NbFe₆Ge₆ (P6/mmm)
functional: r²SCAN
volume: 13.6 Å³/atom
experiment: volume = 13.40 Å³/atom (diffraction)

Ti₄Nb₃In (P4/mmm)
functional: r²SCAN
absorption of a small sphere in water (400 to 700 nm): 15 μm²/μm³
absorption of a small sphere in water (700 to 1350 nm): 3.8 μm²/μm³